According to DFT-PBE, a (0001)-cut slab of Ga2O3 (film thickness ~9 Å) has an ionisation energy of 6.88 eV.
At the DFT-HSE06 level, a free-standing 2D crystal of VReS4 shows an ionisation energy of 6.61 eV.
At the HSE06@PBE level, the (0001) face of low quartz (SiO2) (9.1 Å thick) shows an ionisation energy of 9.75 eV. In the lab, SiO2 (amorphous) shows an ionisation energy of 9.4 eV.
At the HSE03 level, a free-standing 2D crystal of ordered HfSe0.5S1.5 shows an ionisation energy of 6.49 eV.
According to DFT-HSE06, a (11-20)-cut slab of MgSnAs2 (ca. 9 Å thick, in the ordered crystal's own setting, outermost As sites occupied by Bi) has an ionisation energy of 5.08 eV.
At the DFT-PBE level, a free-standing 2D crystal of CdTeMoO6 in P-42_1m (layer number N = 1) shows an ionisation energy of 8.00 eV.
According to r2SCAN+D3(BJ)-ATM, a free-standing 2D crystal of ordered InSe0.5S0.5 in Cm (layer number N = 1) (remark: doubtful) has an ionisation energy of 6.51 eV.
According to DFT-r2SCAN, the (010) surface of TiSiO4 in Cmmm (9.5 Å film) has an ionisation energy of 7.71 eV.
At the DFT-HSE06 level, the AlBAs2(11-20) surface in R3m (7.4 Å thick) shows an ionisation energy of 5.54 eV.
At the PBE0 level, the PbFCl-type ZrOS(100) surface (10.7 Å thick) shows an ionisation energy of 6.89 eV.
At the DFT-PBE level, the ordered Hf0.5Zr0.5O2(110) surface in I4_1/a (3.5 Å thick) shows an ionisation energy of 6.44 eV.
According to DFT (LDA), the (11-20) surface of wurtzite InSb in P63mc (9.2 Å film) has an ionisation energy of 4.93 eV. When InSb (F-43m) is measured, the ionisation energy is 4.8 eV (photoemission threshold).
At the DFT-PBE level, W-site Cr (Cr_{W}) in a sheet of ordered Mo0.5W0.5Se2 (dopant: Cr, 25%) (remark: doubtful) shows an ionisation energy of 5.13 eV.
According to DFT (LDA), the Pb4SnSe5(010) surface in R-3m (8.6 Å thick) has an ionisation energy of 4.74 eV.
At the DFT-HSE06 level, the ordered ZnS0.5Te0.5(11-20) surface in P3m1 (8.1 Å thick) shows an ionisation energy of 5.99 eV.
At the HSE06@PBE level, the rock-salt PbSe(001) surface (9.3 Å thick) shows an ionisation energy of 4.79 eV.
According to PBE+D3(BJ), a free-standing 2D crystal of Hf2ZrSe6 in P-31m (layer number N = 1) has an ionisation energy of 5.49 eV.
According to DFT-PBEsol, a (110) film of MgZnO2 (about 8 Å thick ({100} on the underlying cubic axes), with Ge for the outermost Zn) has an ionisation energy of 4.40 eV.
At the PBE+D3(BJ) level, a free-standing 2D crystal of 2H-CdI2 (4L) shows an ionisation energy of 6.24 eV.
At the PBE+D3(BJ) level, a free-standing 2D crystal of WMoSTe3 in Cm (2L) (remark: doubtful) shows an ionisation energy of 5.06 eV.
At the r2SCAN+rVV10 level, the (101) surface of LiMgN in P42/mmc (11.5 Å film) shows an ionisation energy of 3.36 eV.
At the DFT-PBE level, a free-standing 2D crystal of ZrPt3Se8 shows an ionisation energy of 5.48 eV.
At the TPSS level, the CoAlO3(0001) surface in R-3 (4.3 Å thick) shows an ionisation energy of 4.01 eV.
At the DFT (LDA) level, the scheelite-type NaO4I(001) surface in I4_1/a (5.7 Å thick) shows an ionisation energy of 8.48 eV.
According to DFT-PBEsol, the YSc4N5(001) surface in I4/m (6.8 Å thick) has an ionisation energy of 3.41 eV.
At the r2SCAN+rVV10 level, a free-standing 2D crystal of Sb2GaP2As in Cm (layer number N = 1) (remark: doubtful) shows an ionisation energy of 4.35 eV.
At the DFT (LDA) level, the β-Sn3N4(0001) surface (6.9 Å thick) shows an ionisation energy of 5.52 eV. In the lab, Sn3N4 (Fd-3m) shows an ionisation energy of 5.9 eV (film).
At the DFT-PBE level, a free-standing 2D crystal of PbSnS2 shows an ionisation energy of 4.37 eV.
At the HSE06@PBE level, the rutile-type ZrO2(100) surface (9.8 Å thick) shows an ionisation energy of 8.78 eV.
At the DFT-PBE level, the 2H-SiC(10-10) surface in P6_3mc (13.3-Å-thick slab passivated with hydrogen) shows an ionisation energy of 4.97 eV.
At the DFT-PBEsol level, a free-standing 2D crystal of GaSe shows an ionisation energy of 5.85 eV.
At the DFT-PBEsol level, the K3P(0001) surface in P6_3/mmc (5.1 Å thick) shows an ionisation energy of 2.10 eV.